DFT results

r2SCAN gives trigonal Cd5 Pb1 Se4 Te2 in P3m1, no. 156 a conduction-band effective mass of 0.21 m_0.
LDA+SOC gives trigonal Al1 As1 In1 P1 in P3m1, no. 156 a conduction-band effective mass of 0.07 m_0.
PBEsol gives Ba2LaTaO6 in C2/m (-0.5% uniaxial strain along [100]) (remark: doubtful) a conduction-band effective mass of 0.74 m_0.
r2SCAN gives orthorhombic S1 Se1 Te8 Zn10 in C222, no. 21 a conduction-band effective mass of 0.13 m_0.
PBEsol gives orthorhombic Br3 I1 Mg1 Rb2 in Immm, no. 71 a conduction-band effective mass of 0.35 m_0.
LDA gives orthorhombic lead tetroxide (Pb$_3$O$_4$) in Pbam, no. 55 (at 6 GPa) a conduction-band effective mass of 0.45 m_0.
optPBE-vdW predicts that Cs2LiInCl6 in Fm-3m (on the lattice of Cs2LiFeCl6) has a conduction-band effective mass of 0.52 m_0.
r2SCAN+D3(BJ) gives C2H3AgClN in P21/m (at 4.5 GPa) a conduction-band effective mass of 1.63 m_0.
GLLB-SC gives Mg2MoO5 in Cmcm (at 10 GPa) a conduction-band effective mass of 1.54 m_0.
PBEsol gives cubic Au3 La3 Sb4 in I$\bar{4}$3d, no. 220 a conduction-band effective mass of 0.29 m_0.
HSE06 gives monoclinic Cs2 S1 Sn2 Te2 in C2/m, no. 12 (remark: doubtful) a conduction-band effective mass of 0.19 m_0.
LDA predicts that tetragonal Cd1 K1 O2 Rb1 in I4mm, no. 107 (+3% biaxial strain in the (001) plane) has a conduction-band effective mass of 0.61 m_0.
HSE06 predicts that trigonal Ge3 Ni1 Pt2 Zr3 in P3m1, no. 156 (+1% biaxial strain in the (11-20) plane) (remark: doubtful) has a conduction-band effective mass of 0.91 m_0.
LDA (VWN) predicts that trigonal Hg1 Mg2 Te4 Zn1 in P3m1, no. 156 has a conduction-band effective mass of 0.05 m_0.
HSE06 predicts that cubic zinc telluride has a conduction-band effective mass of 0.11 m_0. Measurements on it find an electron mass of 0.13 m_e.
r2SCAN+D4 predicts that orthorhombic phosphoryl tribromide (POBr$_3$) in Pmn2$_1$, no. 31 has a conduction-band effective mass of 1.44 m_0.
PBEsol+D3(BJ) gives C6H4BrAsO2 in P1 (at 2 GPa) a conduction-band effective mass of 1.42 m_0.
HSE06+D3 gives orthorhombic CH$_4$N$_2$Se in Pmc2$_1$, no. 26 (+1.8% shear strain between [100] and [001]) a conduction-band effective mass of 1.77 m_0.
HSE06 predicts that MgCdC2N4 in R-3m (on the lattice of MgZnC2N4) has a conduction-band effective mass of 0.85 m_0.
PBEsol predicts that orthorhombic-I ZrO2 in Pbca (+3% shear strain between [010] and [001]) has a conduction-band effective mass of 1.34 m_0.
MGGAC predicts that C18H14O2S2 in P-1 has a conduction-band effective mass of 1.26 m_0.
MS1 predicts that monoclinic C$_6$H$_2$F$_4$O$_2$ in P2$_1$/c, no. 14 (+2% biaxial strain in the (010) plane) has a conduction-band effective mass of 0.62 m_0.
PBEsol predicts that rhombohedral NBT (NaBiTi$_2$O$_6$) in R3, no. 146 (+1.2% biaxial strain in the (0001) plane) has a conduction-band effective mass of 0.76 m_0.
HSE06 gives trigonal Pb1 S1 Se3 Zn3 in P3m1, no. 156 a conduction-band effective mass of 0.82 m_0.
r2SCAN+rVV10+SOC gives monoclinic Cl3 F3 Ge1 Si1 in C2/m, no. 12 (at 3 GPa) a conduction-band effective mass of 0.73 m_0.
TM gives moissanite-6H (carborundum) a conduction-band effective mass of 0.52 m_0. In experiments on it, the electron mass is 0.69 m_e (6H).
vdW-DF3-opt2 predicts that monoclinic Ca1 Hf3 O9 Sr2 in Pm, no. 6 has a conduction-band effective mass of 0.71 m_0.
LDA gives α-nitrogen (N) (at 0.5 GPa) a conduction-band effective mass of 1.23 m_0.
PBEsol predicts that trigonal Cl6 Mg1 Sn1 in P312, no. 149 has a conduction-band effective mass of 0.36 m_0.
PBEsol gives BAlN2 in Pca21 (+3% biaxial strain in the (001) plane, other dimensions held) a conduction-band effective mass of 0.63 m_0.
revTPSS predicts that cubic neon (Ne) in Fm$\bar{3}$m, no. 225 (at 4.5 GPa) has a conduction-band effective mass of 0.71 m_0. Measurements on Ne (solid, Fm-3m) at ambient pressure find an electron mass of 0.5 m_e (from Wannier series of methyl iodide impurity, impurity absorption spectra).
r2SCAN+D3(BJ) gives As2S3 in P-1 (+1% biaxial strain in the (001) plane) (remark: doubtful) a conduction-band effective mass of 0.82 m_0.